trigonal barium disilicide (space group P-3m1, no. 164); PBEsol; volume: 24.4 Å³ per atom [measured: volume 25.20 Å³/atom (diffraction)]
Sn11C (space group P3m1, no. 156); HSE06; volume: 31.9 Å³ per atom
AgAlSe2 (space group P-4m2), -1.2% biaxial strain in the (001) plane; PBEsol+D3(BJ); volume: 23.2 Å³ per atom [measured: unstrained AgAlSe2 (I-42d): volume 23.83 Å³/atom (diffraction)]
ordered Mg0.5Cd0.5Te (space group I-42d, no. 122); r2SCAN+D3(BJ)-ATM; volume: 34.0 Å³ per atom
IrRh2Pt (space group I4/mmm); r2SCAN; volume: 14.2 Å³ per atom
CuSnBi (space group P63mc), at 2 GPa; WC; volume: 23.2 Å³ per atom
AlSF (space group P3m1); r2SCAN+D3(BJ); volume: 18.9 Å³ per atom
MgWRh2 (space group Cmmm); SOGGA; volume: 14.5 Å³ per atom